First-principles data

At the GGA-PBEsol level, BaPd<sub>2</sub>P<sub>2</sub> (space group I4/mmm, no. 139) shows an elastic stiffness coefficient c<sub>33</sub> of 169.4 GPa, an elastic stiffness coefficient c<sub>44</sub> of 64.83 GPa, a VRH Poisson's ratio of 0.296, a longitudinal sound speed in the polycrystalline material of 4.874 km s⁻¹, a shear sound speed (polycrystalline) of 2.625 km s⁻¹ and a θ<sub>D</sub>^el of 331.0 K. According to HSE06@PBE, cubic ZnS (at 2.5 gigapascals) has a theoretical lowest direct bandgap of 3.576 eV. Measurements on ZnS (sphalerite, F-43m) at ambient pressure find a band gap of 3.6 eV (at Γ). According to GGA-PBEsol, InAl2Sb2As (space group I-4m2) (remark: without LO-TO splitting) has a highest phonon wavenumber at q = 0 (without LO–TO splitting) of 331 cm^-1. At the PBE0 level, antifluorite Li<sub>2</sub>Se (under biaxial strain of -1% in the (111) plane) shows a theoretical band gap of 4.8 eV. At the WC level, OsO<sub>2</sub> (space group P4<sub>2</sub>/mnm, no. 136) (at 15 gigapascals) shows an electronic DOS in a window of about ±0.2 eV centered on the Fermi energy of 0.419 states/eV per atom. At the GW (G₀W₀@PBE) level, hawleyite (CdS) shows a theoretical band gap of 1.9 eV. When CdS (F-43m) is measured, the band gap is 2.42 eV (sphalerite, 298 K). At the GGA-PBEsol level, PtCoO<sub>2</sub> (space group R-3m, no. 166) (under biaxial strain of +1.5% in the (0001) plane) shows a volume per atom of 10 Å3/atom. According to GGA-PBE, rutile SnO<sub>2</sub> has a theoretical band gap of 0.7 eV. When it is measured, the band gap is 3.6 eV (n-type). According to GGA-PBEsol, Li3Ca (space group Pm-3m) (remark: doubtful: the cell and its end members may not have kept one structure) has a ΔE<sub>mix</sub> vs. Fm-3m Ca and Fm-3m Li of 64.67 meV per atom. At the GGA-PBEsol level, NaMgGe (space group P4/nmm, no. 129) (remark: doubtful) shows an electronic DOS in a window of about ±0.2 eV centered on the Fermi energy of 0.457 states/eV per atom. At the PBE+D4 level, AlBN2 (space group P3m1) (-0.75% uniaxial strain along [1-100]) shows a volume per atom of 8 Å3/atom. According to DFT-LDA, LaNi<sub>2</sub>Si<sub>2</sub> (space group I4/mmm, no. 139) has a theoretical band gap of 0.0 eV. At the DFT-LDA level, ordered Zn<sub>0.5</sub>Cd<sub>0.5</sub>Se (space group P-4m2, no. 115) shows a theoretical band gap of 0.6 eV. When Zn0.5Cd0.5Se (alloy, F-43m) is measured, the band gap is 2.1 eV (experimental value quoted from Adachi's 2009 compilation). According to r²SCAN, c-BP has a ΔE relative to the WZ phase of -13.84 meV per atom. According to r²SCAN, phi-AgIn2 (space group I4/mcm) (at 4 GPa) has an ab-plane electron-phonon resistivity at 300 K of 9.898 μΩ cm, a c-axis resistivity due to electron-phonon scattering at 300 K of 10.84 μΩ cm, an EPC constant λ of 0.658 and a mean free path l<sub>e</sub> of conduction electrons at 300 K of 9.794 nm. At the GGA-PBEsol level, YC2 (space group P6/mmm) shows a bulk elastic modulus of 212 GPa. At the GGA-PBEsol level, cubic antiperovskite K<sub>3</sub>BrO shows a volume per atom of 28 Å3/atom. At the r²SCAN level, D022 HfAl<sub>3</sub> shows a ρ<sub>0λ</sub> within the basal plane of 14.86 10⁻¹⁶ Ω m² and an out-of-plane (c-axis) ρλ product of 15.76 10⁻¹⁶ Ω m². At the GGA-PBEsol level, TiNiGe half-Heusler (at 12 gigapascals) (remark: without LO-TO splitting) shows a highest phonon wavenumber at q = 0 (without LO–TO splitting) of 322 cm^-1. At the revPBE+D3(BJ) level, ordered In<sub>0.5</sub>Al<sub>0.5</sub>N (space group R3m, no. 160) (under biaxial strain of +1.6% in the (0001) plane) shows a hole eff. mass (directional harmonic avg.) of 0.352 m0, a ΔE vs. the undeformed cell of 6.233 meV per atom and an average in-plane stress (tensile positive) of 5.016 GPa. According to PET-OMAD-S (machine-learned potential), normal spinel Mg<sub>2</sub>SnO<sub>4</sub> has a volume per atom of 11 Å3/atom. According to GGA-PBEsol, ScGaAl<sub>2</sub>N<sub>4</sub> (space group P4mm, no. 99) (+2% [001] uniaxial strain, lateral dimensions fixed) has a mean nearest-neighbour distance of 2.040 Å, a minimum first-shell coordination distance d<sub>min</sub> of Sc of 2.123 Å and a longest Sc–neighbour distance in the first coordination sphere of 2.283 Å. According to PET-MAD-S 1.6 (machine-learned potential), Hf2TiC3 (space group P-3m1) has a Hill-averaged shear modulus G<sub>H</sub> of 177.4 GPa, an E<sub>Hill</sub> of 420.0 GPa, an elastic stiffness coefficient c<sub>11</sub> of 458.8 GPa, an elastic stiffness coefficient c<sub>12</sub> of 107.3 GPa, an elastic stiffness coefficient c<sub>13</sub> of 107.5 GPa and an elastic stiffness coefficient c<sub>33</sub> of 433.5 GPa. According to DFT-LDA, beta-cristobalite SiO<sub>2</sub> (space group I-42d, no. 122) (under biaxial strain of -3% in the (110) plane) has a theoretical band gap of 5.9 eV. In the lab, unstrained SiO2 (amorphous, fused silica) shows a band gap of 9.0 eV (298 K).